DD-r²SCANH predicts that MgBeF4 in I-4 has a calculated band gap of 14.77 eV. r2SCAN meta-GGA gives cubic K₂LiGaF₆ in Fm-3m, cubic a calculated band gap of 7.59 eV. HSE06 hybrid DFT predicts that Rb3LaF6 in P21/c has a calculated band gap of 8.10 eV. r²SCAN+rVV10 gives orthorhombic FrCaI₃ in Pnma, orthorhombic a volume of 44.1 Å³ per atom. r²SCAN+rVV10 predicts that β-Pb₃(PO₄)₂ has a volume of 13.3 Å³ per atom. Experimentally, Pb3(PO4)2 (C2/c) has a volume of 13.94 Å³/atom (298 K, diffraction). r²SCAN+rVV10 predicts that orthorhombic TaI₄ in Cmc2₁, orthorhombic has an energy of formation of -0.52 eV per atom. r²SCAN+U gives monoclinic Sr₂FeTeO₆ in P2₁/c, monoclinic a calculated band gap of 1.47 eV. r2SCAN meta-GGA gives orthorhombic CsLaHf₂O₆ in Pmc2₁, orthorhombic an energy of formation of -3.48 eV per atom.